crystal & symmetry & experiment & method & remark & formation enthalpy [eV atom⁻¹] \\
\hline
Sr4Hg3Ga & Pmm2 & - & HSE & - & -0.47 \\
U$_{2}$NiCdSn$_{2}$ & P$\bar{6}$m2 & - & AM05 & doubtful: it includes the strain energy of another functional's geometry & 0.03 \\
InGa$_{6}$As$_{7}$ & R3 & - & HSE & - & -0.44 \\
Sc5AsS4 & Immm & - & HSE & - & -1.95 \\
NaCdF3 & Pm-3m & - & HSE & - & -2.36 \\
ZrAgSb & Pnma & - & HSE & - & -0.40 \\
Sn$_{5}$Si$_{4}$C & Imm2 & - & HSE & doubtful: it includes the strain energy of another functional's geometry & 0.49 \\
B$_{2}$PN & Amm2 & - & RPA@r²SCAN & - & -0.25 \\
PdNi$_{3}$B$_{2}$ & Fmm2 & - & SCAN & doubtful: it includes the strain energy of another functional's geometry & -0.18 \\
Nb$_{2}$TaAu$_{2}$ & I4/mmm & - & GGA-PBEsol & - & -0.18 \\
cubic Nb$_{3}$Sn & - & NbSn0.3333 (alloy, Pm-3n): formation enthalpy = -21.59 kJ/mol, or -0.1678 eV/atom (298 K, Knudsen effusion mass spectrometry at high temperature) & OFR2 & - & -0.21 \\
Ni$_{2}$AgRu$_{4}$ & Imm2 & - & r²SCAN & doubtful: it includes the strain energy of another functional's geometry & 0.23 \\